Simulation summary

B2 Ba1 Be2 F2 O6 Zn1 (#147) (at 2 GPa) was studied in HSE06, where its computed smallest direct gap equals 7.587 eV.

Within HSE06@PBE, ZnGaAlS4 (I-4) (+1.2% biaxial strain in the (001) plane) is found to have a computed smallest direct gap of 3.933 eV.

Within r2SCAN, Cs1 N2 Sb1 (#227) (at 1 GPa) is found to have a computed smallest direct gap of 0.592 eV.

Cu1 P1 S3 (#136) (at 2 GPa) was studied in LDA, where its computed smallest direct gap equals 1.427 eV. In the lab, Cu1 P1 S3 (P42/mnm) at ambient pressure shows a band gap of 2.2 eV (298 K, UV-vis diffuse reflectance).

Within r²SCAN+D3(BJ), C18H16Cl2N4O2S2 (#2) is found to have a computed smallest direct gap of 2.699 eV.

Within PBEsol+D3, Rb3SbBr6 (Fm-3m) (at 6 GPa) is found to have a computed smallest direct gap of 2.670 eV.

Within r2SCAN, Al1 Hf1 In1 Mg1 O6 (#146) is found to have a computed smallest direct gap of 4.392 eV.

Within N12-SX, Mg2CdCl6 (C2/m) is found to have a computed smallest direct gap of 5.703 eV.

Bi1 Lu1 O4 (#14) was studied in r2SCAN, where its computed smallest direct gap equals 1.189 eV.

Within AM05, SrGeSb2O8 (C2/m) is found to have a computed smallest direct gap of 1.899 eV.

Within HSE12s, CuCoSnSe4 (Imma) (on the lattice of CuCoSnS4) is found to have a computed smallest direct gap of 0.657 eV.

Within r²SCAN-L, β-beryllium oxide (uniaxially strained by -3% along [100], zero transverse strain) is found to have a computed smallest direct gap of 7.901 eV. As measured, unstrained BeO (P63mc) has a band gap of 10.6 eV.

Within evGW@r²SCAN, scandium phosphate (#180) is found to have a computed smallest direct gap of 9.460 eV.

ordered W0.5Mo0.5AsBr (#156) ((0001)-plane biaxial strain: +1%) was studied in evGW0@PBEsol, where its computed smallest direct gap equals 1.319 eV.

Within B3PW91, zincblende beryllium telluride (ε_biax = +1.6% in the (111) plane, all other strains zero) is found to have a computed smallest direct gap of 4.724 eV. In the lab, unstrained BeTe (F-43m) shows a smallest direct gap of 4.1 eV (298 K).

K2CdTiO4 (I-4) was studied in HSE06 (remark: doubtful: it relaxed to a cell whose proportions differ from the given one's by over 8%), where its computed smallest direct gap equals 4.822 eV, its G_VRH equals 15.20 GPa, its isotropic Young's modulus in the Voigt–Reuss–Hill (VRH) scheme equals 41.23 GPa, its second-order elastic constant C11 equals 96.78 GPa, its second-order elastic constant C12 equals 34.27 GPa and its second-order elastic constant C13 equals 46.65 GPa.

ordered CdS0.5Te0.5 (#160) was studied in HSE06, where its computed smallest direct gap equals 0.844 eV.

Within HSE06, ordered AuGaS1.5Te0.5 (#5) is found to have a computed smallest direct gap of 1.617 eV and a mh* (harmonic average over directions) of 0.447 m₀.

Mo1 O5 Sr2 (#107) (with the lattice vectors of Ba2MoO5) was studied in DD-r²SCANH, where its computed smallest direct gap equals 6.449 eV.

Within HSEsol, TiSOCl6 (P-1) (-3% biaxial strain in the (001) plane, other dimensions held) is found to have a computed smallest direct gap of 3.609 eV.

Within r2SCAN, Zn4S2SeTe (P3m1) is found to have a computed smallest direct gap of 0.775 eV.

CoAsS (P21/c) (on the lattice of CoPS) was studied in r2SCAN, where its computed smallest direct gap equals 0.770 eV.

Within LC-ωPBE, SnF4 (C2/c) is found to have a computed smallest direct gap of 10.54 eV.

B3 Cs1 S5 (#1) (uniaxially strained by +3% along [100], zero transverse strain) was studied in DD-r²SCANH, where its computed smallest direct gap equals 4.635 eV.

C4H8N2O2Se (P-1) (-0.5% biaxial strain in the (010) plane) was studied in r²SCAN+D3(BJ), where its computed smallest direct gap equals 2.689 eV.

Within HSE06, Ca4 Hg1 Pb2 (#166) (remark: doubtful: the gap is so narrow that the bands may be crossed or inverted) is found to have a computed smallest direct gap of 0.432 eV.

Within DD-RSH-CAM, ordered Cs0.5Rb0.5PbBr3 (#123) (+1.2% shear deformation between [110] and [001]) (remark: doubtful: the k-points may have missed a band edge, or a crossing of bands) is found to have a computed smallest direct gap of 2.933 eV.

C4H5N3O2 (#1) (at 6 GPa) was studied in vdW-DF-C09, where its computed smallest direct gap equals 1.933 eV.

Within LDA, Al2 Br3 F1 H2 (#156) is found to have a computed smallest direct gap of 2.502 eV.

cesium hexafluoroplatinate(IV) (#164) (+0.75% shear deformation between [1-100] and [11-20]) was studied in r2SCAN, where its computed smallest direct gap equals 3.147 eV.

Within HSE06+D3(BJ), C6H4Br2O2S (Pc) is found to have a computed smallest direct gap of 4.203 eV and a mh* (harmonic average over directions) of 4.306 m₀.

Ag2 S3 Si1 (#9) was studied in B1WC, where its computed smallest direct gap equals 2.444 eV.